Computed values

* SnReS4 (tin rhenium sulfide) [P-6m2]: optB88-vdW V/N 21 A^3/atom
* LaScAl2O6 [Imm2], at 3 GPa: DFT (PBEsol) V/N 10 A^3/atom
* ordered AlP0.8As0.2 [I-4]: DFT (PBE) ε∞ (isotropic average) 8.382, mean long-wavelength refractive index 2.895
* ordered CoPdSi1.5Ge0.5 [Pm]: DFT (PBE) near-Fermi-level density of states (DOS, window half-width ≈ 0.2 eV) 0.365 states/eV per atom
* W2MoO9 (tungsten molybdenum oxide) [Cmmm], at p = 10 GPa: PET-OMAD-S (machine-learned potential) V/N 14 A^3/atom
* W3ReO12 [Im-3m]: PET-OMAD-S (machine-learned potential) minimum optical phonon frequency ω_min at the Γ point (imaginary modes negative) -48.40 cm^-1
* BN [P63/mmc], -1% biaxial strain in the (0001) plane: rVV10 unit cell dimension a 2.491 Å, ρ 2.297 g/cm^3, mean nearest-neighbour distance 1.438 Å, d_min(B–first shell) 1.438 Å, first-shell B bond distance (max.) 1.438 Å, relative change in the (0001) interplanar spacing -0.166 %; vs experimental value: unstrained BN (hexagonal (h-BN), P63/mmc): a = 2.504, c = 6.666 Å; unstrained BN (layered, graphite-like, P63/mmc): density 2.25 g/cm³
* Cd2PbGeAs4 [I-4]: PET-OMat-S (machine-learned potential) c44 27.32 GPa, Hill-averaged Poisson ratio 0.310, longitudinal acoustic velocity (polycrystalline average) 3.489 km s⁻¹, transverse elastic wave velocity in the polycrystal 1.832 km s⁻¹, Debye temperature from elastic constants 199.1 K
* Fe2PtPdNi4 intermetallic [Pmmm], biaxial ε∥ = +1%, (001) plane: EAM (force field) V/N 12 A^3/atom
* VMn intermetallic [Pm-3m]: DFT (PBEsol) near-Fermi-level density of states (DOS, window half-width ≈ 0.2 eV) 0.360 states/eV per atom, ⟨vF⟩ 5.082 10⁵ m/s, isotropic shear modulus μ (Hill approximation) 128.3 GPa, modulus of elasticity (Hill average) 331.5 GPa, c11 531.7 GPa, c12 131.9 GPa
* AuCuSnSb (gold copper tin antimonide) [P3m1]: DFT (PBEsol) calculated band gap 0.0 eV
* Mg3B2CrO8 [Pc]: r2SCAN meta-GGA largest local magnetic moment (spin contribution) 2.150 Bohr magnetons
* Ti5Al2C3 [R-3m]: DFT (PBEsol) unit cell dimension a 3.046 Å, c-axis lattice parameter 48.22 Å, ρ 4.234 g/cm^3, mean nearest-neighbour distance 2.243 Å; vs experimental value: a = 3.064, c = 48.23 Å (powder, X-ray diffraction)
* RuTiSn [P63/mmc]: DFT (PBE) calculated band gap 0.0 eV
* K2SbNbO6 [P4/mmm]: HSE06@PBE calculated band gap 2.2 eV
* AuAgHg2 intermetallic [Fm-3m], lattice fixed to that of AuAgGa2: DFT (PBE) minimum optical phonon frequency ω_min at the Γ point (imaginary modes negative) 98.36 cm^-1
* TaWSe4 (tantalum tungsten selenide), two-dimensional (2D) nanosheet, +1.2% uniaxial strain along the shortest lattice vector: DFT (PBE) near-Fermi-level density of states (DOS, window half-width ≈ 0.2 eV) 0.512 states/eV per atom, strain energy 1.378 meV atom⁻¹, uniaxial stress (tension positive) 1.156 N/m
* ordered MoTaS3.5Se0.5 [P3m1]: MACE-MPA-0 (machine-learned potential) (remark: doubtful: it includes the strain energy of another functional's geometry) formation energy per atom -0.9 eV atom⁻¹
* ReGa3 intermetallic [P4_2/mnm]: PET-OMat-S (machine-learned potential) V/N 19 A^3/atom
* ZnGeO2 [Cmc2_1]: DFT (PBEsol) formation energy per atom -1.2 eV atom⁻¹
* ordered Hg3P0.5As0.5 [P-6m2], at p = 0.5 GPa: PBE+D3(BJ) unit cell dimension a 5.977 Å, c-axis lattice parameter 5.698 Å, ρ 12.34 g/cm^3, mean nearest-neighbour distance 2.968 Å, d_min(As–first shell) 2.988 Å, first-shell As bond distance (max.) 3.325 Å
* K2TlScBr6 (potassium thallium scandium bromide) [Fm-3m], at p = 4 GPa: DFT (PBEsol) unit cell dimension a 10.85 Å, ρ 4.197 g/cm^3, mean nearest-neighbour distance 2.838 Å, d_min(K–first shell) 3.840 Å, first-shell K bond distance (max.) 3.840 Å, dilatation ΔV/V -13.57 %
* K3MnF6 (potassium manganese fluoride) [P-1]: r2SCAN meta-GGA magnetization M 0.4 μB/atom
* 1T-HfSe2 [P-3m1], -0.8% biaxial strain in the (0001) plane: PBE+D3(BJ) relative change in the (0001) interplanar spacing 0.302 %